First-principles data

Te2O5 (space group P2_12_12) | HSE06 | V/N: 14.6 A^3/atom [expt.: Te2O5 (P21): volume = 13.85 Å³/atom (diffraction)]
Rb4SnO4 (space group I41/acd) | r²SCAN | total magnetic moment per atom: 0.00 μ_B/atom
Ti4VMo3C8 (space group R-3m) | PBEsol | total magnetic moment per atom: 0.00 μ_B/atom
zinc-blende BP | DD-r2SCANH | DD-r2SCANH minimum direct gap minus fundamental gap: 2.27 eV
Ca4ZrTiNb2O12 (space group P-1) | r²SCAN | formation energy from the elements: -3.29 eV per atom
Cs2Cd3Te4 (space group Pnma), temperature: 300 | r2SCAN+rVV10 | r2SCAN BTE lattice thermal conductivity along c at 300 K: 0.36 W m⁻¹ K⁻¹
GaLiGe2N4 (space group I-42m) | r2SCAN+rVV10 | bulk modulus: 175 GPa
YCr(BO3)2 (space group R-3) | r2SCAN+U (remark: the magnetic order is undecided) | total magnetic moment per atom: 0.30 μ_B/atom
BeI2 (space group Pna2_1) | r²SCAN | V/N: 66.8 A^3/atom [expt.: BeI2 (Ibam): volume = 34.29 Å³/atom (diffraction)]
Al5C3N (space group P6_3/mmc) | r²SCAN | r2SCAN-BTE κ_l ∥ a at 300 K: 16.07 W m⁻¹ K⁻¹ | phonon thermal conductivity along b at 300 K from r²SCAN Boltzmann transport calculations: 16.07 W m⁻¹ K⁻¹ | r2SCAN BTE lattice thermal conductivity along c at 300 K: 15.15 W m⁻¹ K⁻¹ | r2SCAN BTE mean free path Λ_50 at 50% thermal conductivity accumulation at 300 K: 21.0 nm | r2SCAN-BTE orientationally averaged lattice thermal conductivity at 300 K in the isotopically pure limit: 15.81 W m⁻¹ K⁻¹ | 4-phonon to total scattering rate ratio for heat-carrying modes (phonon BTE, r2SCAN, 300 K): 7.8 %
Mn2TeS (space group Pmn21) | r2SCAN+rVV10 | largest site-resolved magnetic moment: 4.15 Bohr magnetons | magnetization: 0.00 T | E(lowest non-FM order) − E(FM): -168 meV per magnetic atom
AlMgCaLiS4 (space group Pc), (1 1 0) facet | r²SCAN | surface energy γ: 0.60 J/m2